Computed values

1. tetragonal KHgI (P4/nmm): HSE V/N 57.6 Å³/atom
2. orthorhombic niobium pentoxide (Amm2): r²SCAN V/N 16.5 Å³/atom; vs measured: Nb2O5 (C2/c): volume 11.91 Å³/atom (diffraction)
3. rhombohedral Sc3H2CO (R3m): GGA-PBE V/N 10.8 Å³/atom
4. Y3SnC (Pm-3m): r2SCAN+rVV10 V/N 23.1 Å³/atom
5. cubic perovskite potassium calcium fluoride: r²SCAN V/N 17.2 Å³/atom
6. SrY2Te2Br4 (C2/m): r²SCAN V/N 37.7 Å³/atom
7. tetragonal CaPb2O3 (I4/mmm): r²SCAN V/N 17.2 Å³/atom
8. trigonal Li2CeI6 (P-31m): r2SCAN+rVV10 V/N 36.0 Å³/atom
9. LiLuPt2 (Fm-3m): r²SCAN V/N 17.0 Å³/atom
10. Na2PtS2 (Cmc21): HSE V/N 20.2 Å³/atom
11. triclinic CuP4S3Br (P-1): r2SCAN+rVV10 V/N 23.4 Å³/atom
12. Li4SnSb3 (P4/mmm): GGA-PBE V/N 21.6 Å³/atom
13. HgZnCl4 (P-42c): HSE06+D3 V/N 26.6 Å³/atom
14. hexagonal Nd5Sb3 (P6_3/mcm): r2SCAN+rVV10 V/N 30.3 Å³/atom
15. orthorhombic Cs2CuP (Cmcm): r²SCAN V/N 33.0 Å³/atom
16. cubic Ti3In (Pm-3n): GGA-PBEsol V/N 17.4 Å³/atom